{"compound": "Mg₃ZnPo₄", "space_group": "P4̄3m", "system": "temperature: 300", "method": "r2SCAN+rVV10", "largest eigenvalue of κ_lat (r2SCAN, phonon BTE, T = 300 K) [W/m·K]": 5.14, "Tr(κL)/3 of the isotopically pure material at 300 K (BTE, r2SCAN functional) [W/m·K]": 5.17, "four-phonon contribution to the total scattering rate of heat-carrying phonons at 300 K (dispersion-corrected r2SCAN) [%]": 23, "thermal-conductivity-weighted median phonon mean free path at 300 K from r2SCAN BTE calculations [nm]": 137.0, "lattice thermal conductivity along the a axis at 300 K from the Boltzmann transport equation with r2SCAN [W/m·K]": 5.14, "lattice thermal cond. κ_latt ∥ b (T = 300 K, r2SCAN, Boltzmann eq.) [W/m·K]": 5.14}
{"compound": "zinc beryllium telluride ZnBe₂Te₃", "space_group": "I4̄m2", "system": "temperature: 300", "method": "r2SCAN+rVV10", "largest eigenvalue of κ_lat (r2SCAN, phonon BTE, T = 300 K) [W/m·K]": 24.57, "Tr(κL)/3 of the isotopically pure material at 300 K (BTE, r2SCAN functional) [W/m·K]": 24.03, "4-phonon to total scattering rate ratio for heat-carrying modes (phonon BTE, r2SCAN, 300 K) [%]": 8.9, "thermal-conductivity-weighted median phonon mean free path at 300 K from r2SCAN BTE calculations [nm]": 114.1, "lattice thermal conductivity along the a axis at 300 K from the Boltzmann transport equation with r2SCAN [W/m·K]": 24.57, "lattice thermal cond. κ_latt ∥ b (T = 300 K, r2SCAN, Boltzmann eq.) [W/m·K]": 24.57}
{"compound": "NbBO₄", "space_group": "I4₁/amd", "system": "temperature: 300", "method": "r2SCAN meta-GGA", "largest eigenvalue of κ_lat (r2SCAN, phonon BTE, T = 300 K) [W/m·K]": 46.25, "Tr(κL)/3 of the isotopically pure material at 300 K (BTE, r2SCAN functional) [W/m·K]": 38.70, "4-phonon to total scattering rate ratio for heat-carrying modes (phonon BTE, r2SCAN, 300 K) [%]": 2.1, "thermal-conductivity-weighted median phonon mean free path at 300 K from r2SCAN BTE calculations [nm]": 109.1, "lattice thermal conductivity along the a axis at 300 K from the Boltzmann transport equation with r2SCAN [W/m·K]": 34.66, "lattice thermal cond. κ_latt ∥ b (T = 300 K, r2SCAN, Boltzmann eq.) [W/m·K]": 34.66}
{"compound": "gold tantalum telluride Au₃TaTe₄", "space_group": "P4̄3m", "system": "temperature: 300", "method": "r2SCAN+rVV10", "largest eigenvalue of κ_lat (r2SCAN, phonon BTE, T = 300 K) [W/m·K]": 1.82, "Tr(κL)/3 of the isotopically pure material at 300 K (BTE, r2SCAN functional) [W/m·K]": 1.83, "4-phonon to total scattering rate ratio for heat-carrying modes (phonon BTE, r2SCAN, 300 K) [%]": 21.0, "thermal-conductivity-weighted median phonon mean free path at 300 K from r2SCAN BTE calculations [nm]": 90.3, "lattice thermal conductivity along the a axis at 300 K from the Boltzmann transport equation with r2SCAN [W/m·K]": 1.82, "lattice thermal cond. κ_latt ∥ b (T = 300 K, r2SCAN, Boltzmann eq.) [W/m·K]": 1.82}
{"compound": "AlSiCN", "space_group": "P3m1", "system": "temperature: 300", "method": "r2SCAN meta-GGA", "largest eigenvalue of κ_lat (r2SCAN, phonon BTE, T = 300 K) [W/m·K]": 319.07, "Tr(κL)/3 of the isotopically pure material at 300 K (BTE, r2SCAN functional) [W/m·K]": 295.93, "4-phonon to total scattering rate ratio for heat-carrying modes (phonon BTE, r2SCAN, 300 K) [%]": 1.5, "thermal-conductivity-weighted median phonon mean free path at 300 K from r2SCAN BTE calculations [nm]": 408.7, "lattice thermal conductivity along the a axis at 300 K from the Boltzmann transport equation with r2SCAN [W/m·K]": 319.07, "lattice thermal cond. κ_latt ∥ b (T = 300 K, r2SCAN, Boltzmann eq.) [W/m·K]": 319.07}
{"compound": "barium zinc arsenide BaZn₂As₂", "space_group": "P3̄m1", "system": "temperature: 300", "method": "r2SCAN meta-GGA", "largest eigenvalue of κ_lat (r2SCAN, phonon BTE, T = 300 K) [W/m·K]": 4.51, "Tr(κL)/3 of the isotopically pure material at 300 K (BTE, r2SCAN functional) [W/m·K]": 4.02, "4-phonon to total scattering rate ratio for heat-carrying modes (phonon BTE, r2SCAN, 300 K) [%]": 8.5, "thermal-conductivity-weighted median phonon mean free path at 300 K from r2SCAN BTE calculations [nm]": 40.0, "lattice thermal conductivity along the a axis at 300 K from the Boltzmann transport equation with r2SCAN [W/m·K]": 4.51, "lattice thermal cond. κ_latt ∥ b (T = 300 K, r2SCAN, Boltzmann eq.) [W/m·K]": 4.51}
{"compound": "calcite-type ScBO3", "space_group": "R-3c", "system": "temperature: 300", "measured": "thermal conductivity = 23 W/(m K) (along c, 300 K, absolute steady-state longitudinal heat flow)", "method": "r2SCAN meta-GGA", "largest eigenvalue of κ_lat (r2SCAN, phonon BTE, T = 300 K) [W/m·K]": 18.34, "Tr(κL)/3 of the isotopically pure material at 300 K (BTE, r2SCAN functional) [W/m·K]": 18.13, "4-phonon to total scattering rate ratio for heat-carrying modes (phonon BTE, r2SCAN, 300 K) [%]": 5.0, "thermal-conductivity-weighted median phonon mean free path at 300 K from r2SCAN BTE calculations [nm]": 33.0, "lattice thermal conductivity along the a axis at 300 K from the Boltzmann transport equation with r2SCAN [W/m·K]": 18.34, "lattice thermal cond. κ_latt ∥ b (T = 300 K, r2SCAN, Boltzmann eq.) [W/m·K]": 18.34}
{"compound": "LiCu2VSe4", "space_group": "P-42m", "system": "temperature: 300", "method": "r2SCAN meta-GGA", "largest eigenvalue of κ_lat (r2SCAN, phonon BTE, T = 300 K) [W/m·K]": 8.31, "Tr(κL)/3 of the isotopically pure material at 300 K (BTE, r2SCAN functional) [W/m·K]": 7.12, "4-phonon to total scattering rate ratio for heat-carrying modes (phonon BTE, r2SCAN, 300 K) [%]": 20.6, "thermal-conductivity-weighted median phonon mean free path at 300 K from r2SCAN BTE calculations [nm]": 107.8, "lattice thermal conductivity along the a axis at 300 K from the Boltzmann transport equation with r2SCAN [W/m·K]": 8.31, "lattice thermal cond. κ_latt ∥ b (T = 300 K, r2SCAN, Boltzmann eq.) [W/m·K]": 8.31}
{"compound": "calcium molybdenum oxide Ca₂Mo₃O₈", "space_group": "P6₃mc", "system": "temperature: 300, grain: 20", "method": "r2SCAN meta-GGA", "largest eigenvalue of κ_lat (r2SCAN, phonon BTE, T = 300 K) [W/m·K]": 8.08, "Tr(κL)/3 of the isotopically pure material at 300 K (BTE, r2SCAN functional) [W/m·K]": 8.05, "4-phonon to total scattering rate ratio for heat-carrying modes (phonon BTE, r2SCAN, 300 K) [%]": 2.2, "thermal-conductivity-weighted median phonon mean free path at 300 K from r2SCAN BTE calculations [nm]": 41.9, "lattice thermal conductivity along the a axis at 300 K from the Boltzmann transport equation with r2SCAN [W/m·K]": 8.08, "lattice thermal cond. κ_latt ∥ b (T = 300 K, r2SCAN, Boltzmann eq.) [W/m·K]": 8.08}
{"compound": "zinc sulfide ZnS", "space_group": "P4₂/mnm", "system": "temperature: 300", "measured": "ZnS (wurtzite, P63mc): thermal conductivity = 27 W/(m K) (in the basal plane)", "method": "r2SCAN meta-GGA", "largest eigenvalue of κ_lat (r2SCAN, phonon BTE, T = 300 K) [W/m·K]": 20.39, "Tr(κL)/3 of the isotopically pure material at 300 K (BTE, r2SCAN functional) [W/m·K]": 17.61, "4-phonon to total scattering rate ratio for heat-carrying modes (phonon BTE, r2SCAN, 300 K) [%]": 16.7, "thermal-conductivity-weighted median phonon mean free path at 300 K from r2SCAN BTE calculations [nm]": 213.5, "lattice thermal conductivity along the a axis at 300 K from the Boltzmann transport equation with r2SCAN [W/m·K]": 14.92, "lattice thermal cond. κ_latt ∥ b (T = 300 K, r2SCAN, Boltzmann eq.) [W/m·K]": 14.92}
{"compound": "BeSiO₃", "space_group": "R3̄c", "system": "temperature: 300", "method": "r2SCAN meta-GGA", "largest eigenvalue of κ_lat (r2SCAN, phonon BTE, T = 300 K) [W/m·K]": 19.97, "Tr(κL)/3 of the isotopically pure material at 300 K (BTE, r2SCAN functional) [W/m·K]": 17.13, "4-phonon to total scattering rate ratio for heat-carrying modes (phonon BTE, r2SCAN, 300 K) [%]": 12.2, "thermal-conductivity-weighted median phonon mean free path at 300 K from r2SCAN BTE calculations [nm]": 31.0, "lattice thermal conductivity along the a axis at 300 K from the Boltzmann transport equation with r2SCAN [W/m·K]": 15.65, "lattice thermal cond. κ_latt ∥ b (T = 300 K, r2SCAN, Boltzmann eq.) [W/m·K]": 15.65}
{"compound": "rubidium indium arsenide Rb₉In₄As₇", "space_group": "P1̄", "system": "temperature: 300", "method": "r2SCAN meta-GGA", "largest eigenvalue of κ_lat (r2SCAN, phonon BTE, T = 300 K) [W/m·K]": 0.37, "Tr(κL)/3 of the isotopically pure material at 300 K (BTE, r2SCAN functional) [W/m·K]": 0.33, "4-phonon to total scattering rate ratio for heat-carrying modes (phonon BTE, r2SCAN, 300 K) [%]": 18.6, "thermal-conductivity-weighted median phonon mean free path at 300 K from r2SCAN BTE calculations [nm]": 10.2, "lattice thermal conductivity along the a axis at 300 K from the Boltzmann transport equation with r2SCAN [W/m·K]": 0.35, "lattice thermal cond. κ_latt ∥ b (T = 300 K, r2SCAN, Boltzmann eq.) [W/m·K]": 0.29}